PbSb2Te4 (space group I-4m2) / PET-OMAD-S (machine-learned potential) / softest optical mode frequency at q = 0 (negative if unstable) -88.16 cm⁻¹
cubic perovskite PbSnO3, at 5 GPa / MS2 / atomic volume 13.0 Å³ per atom; vs lab value: PbSnO3 (Fd-3m) at ambient pressure: volume = 15.39 Å³/atom (diffraction)
calcium strontium oxide CaSrO4 (space group #97), +1.5% strain applied along the [001] axis / DFT-PBEsol (remark: without LO-TO splitting) / highest optical phonon frequency at Γ 870 cm⁻¹
InGa2PBi2 (space group #119), (001)-plane biaxial strain: -1.5% / DFT (LDA) (remark: doubtful: the average over energy may be far from the value at the Fermi level itself, and can even change the other way) / average DOS within approximately ±0.2 eV of the Fermi level 0.167 states/eV per atom
intermetallic Er4CoCd (space group #216) / DFT-PBE / unit cell dimension a 13.30 angstrom
RbGeBr2I (space group P4/mmm), at 8 GPa / DFT-PBE / atomic volume 29.3 Å³ per atom
Tl2SrPbI6 (space group C2/m), -3% biaxial strain in the (001) plane / DFT-PBEsol (remark: doubtful) / hole effective mass (harmonic mean over directions) 0.499 m0
Ti2Ni2GeSi3 (space group #6), (001)-plane biaxial strain: +3% / DFT-PBEsol / calculated band gap Eg 0.00 eV